[DD-r²SCANH with spin-orbit coupling] NaBiO2 in C2/c: excess of the smallest direct bandgap over the fundamental bandgap at the DD-r2SCANH level = 0.00 eV
[DFT-HSE06] Ag2ZnCl4 in P21/m: calculated band gap = 3.08 eV
[HSEsol] FrTaCl6 in R-3: calculated band gap = 4.07 eV
[DFT-r2SCAN] F6 In3 Na1 in Fm-3m, #225: total magnetic moment per atom = 0.00 μB/atom
[DFT-PBE] As1 Co1 Mn1 O6 in P4_2nm, #102: calculated band gap = 0.20 eV
[DFT-PBEsol] La4 Pt3 in I-43d, #220: total magnetic moment per atom = 0.00 μB/atom
[DFT-r2SCAN] Cd1 Cs1 Nb1 S4 in I-4, #82: atomic volume = 31.8 Å³ per atom
[DFT-r2SCAN] GdAu3 in Pm-3m: atomic volume = 20.7 Å³ per atom
[DFT-r2SCAN] Li1 Pr1 Pt1 Sn1 in F-43m, #216: atomic volume = 20.3 Å³ per atom
[DFT-r2SCAN] Hf1 N2 Ta1 in R-3m, #166: calculated band gap = 0.00 eV
[r²SCAN+U] Cs2 F4 Ni1 in P4/mmm, #123: atomic volume = 18.4 Å³ per atom
[DFT-PBE] O8 P2 Pb3 in C2, #5: theoretical density = 6.65 g/cm^3, decomposition energy (negative if stable) = 20 meV per atom, atomisation energy per atom = 5.00 eV atom⁻¹; vs measured: O8 P2 Pb3 (low-temperature monoclinic, C2/c): density 7.43 g/cm³ (single crystal, X-ray density)
[DFT-HSE06] PbAuO2 in P-1: calculated band gap = 1.28 eV
[DFT-r2SCAN] Zr6Ni7Al16 in Fm-3m: total magnetic moment per atom = 0.00 μB/atom
[an independent-particle absorption spectrum (r²SCAN+rVV10, shifted to G0W0's gap)] Ba2 Br1 P1 in R-3m, #166, gap: G0W0, wavelength: 450, thickness: 500: calculated offset of the absorption edge above Eg = 0.01 eV, refractive index at 450 nm = 2.61, birefringence at 450 nm = 0.005
[DFT-r2SCAN] Tl3VSe4 in I-43m: E_f = -0.66 eV atom⁻¹
[DFT-HSE06] Sb1 Sr2 Te1 in C2/m, #12: calculated Eg^dir = 0.58 eV
[PET-MAD, harmonic, on a structure that the potential relaxed and DFT didn't] As4 Au3 La3 in C2/m, #12: MLIP-predicted lowest ω_opt(Γ) (< 0 if imaginary) = 32 cm⁻¹, ω_max(Γ) (MLIP, no LO-TO splitting) = 202 cm⁻¹, minimum phonon frequency over cell-doubling q-points with a machine-learned interatomic potential (negative values denote imaginary frequencies) = 15 cm⁻¹, MLIP minimum phonon frequency ω_min (negative if imaginary, otherwise 0) = 0 cm⁻¹, highest phonon wavenumber calculated with a machine-learning force field = 214 cm⁻¹, first moment of the normalised phonon DOS from a machine-learned potential = 107 cm⁻¹
[r²SCAN+U] Li3 Mn2 O12 P3 in P2_1/c, #14: theoretical density = 3.12 g/cm^3, decomposition energy (negative if stable) = 16 meV per atom
[DFT-r2SCAN] Mg6 O8 Rh1 in Fm-3m, #225: theoretical density = 4.17 g/cm^3, decomposition energy (negative if stable) = 29 meV per atom, atomisation energy per atom = 5.10 eV atom⁻¹
[r²SCAN+rVV10] Ag2HgSnTe4 in I-4: theoretical density = 6.51 g/cm^3, decomposition energy (negative if stable) = 16 meV per atom, atomisation energy per atom = 2.71 eV atom⁻¹
[r²SCAN+rVV10] zinc-blende CdTe in F-43m: atomic volume = 34.6 Å³ per atom; vs measured: volume 34.01 Å³/atom (diffraction)
[DFT-HSE06] LiGaSi in P63mc: calculated band gap = 0.00 eV
[DFT-r2SCAN] Ag1 F7 Ir1 in C2, #5: highest magnetic moment on any atom = 0.89 Bohr magnetons, spontaneous magnetization = 0.00 T, energy of the lowest non-ferromagnetic order relative to the ferromagnetic state = -21 meV per magnetic atom
[DFT-HSE06] Ni3(BO3)2 in Pnnm: atomic volume = 9.1 Å³ per atom; vs measured: volume 9.07 Å³/atom (diffraction)
[DFT-r2SCAN] In3 Ir1 in Pnma, #62: atomic volume = 20.9 Å³ per atom
[DFT-r2SCAN] NaV3Se6 in Cm (remark: the magnetic order is undecided): highest magnetic moment on any atom = 1.51 Bohr magnetons, spontaneous magnetization = 0.20 T, abs(P(EF)) = 77 %, energy of the lowest non-ferromagnetic order relative to the ferromagnetic state = 1 meV per magnetic atom
[DFT-HSE06] As1 Ca2 in I4/mmm, #139: calculated band gap = 0.45 eV
[DFT-r2SCAN] Fe1 H3 Sc1 in Pm-3m, #221: E_f = -0.40 eV atom⁻¹
[DFT-r2SCAN] Al1 La1 Pd1 in P-62m, #189: theoretical density = 6.84 g/cm^3, decomposition energy (negative if stable) = -18 meV per atom, atomisation energy per atom = 4.71 eV atom⁻¹, electronic density of states at the Fermi level N(EF) = 0.68 per eV per atom
[DFT-PBE] spinel Lu2MnSe4: total magnetic moment per atom = 0.00 μB/atom
[r²SCAN+rVV10] S5 Sc2 Sr2 in Cmcm, #63: weight loss as sulfur in the first decomposition step = 4.5 %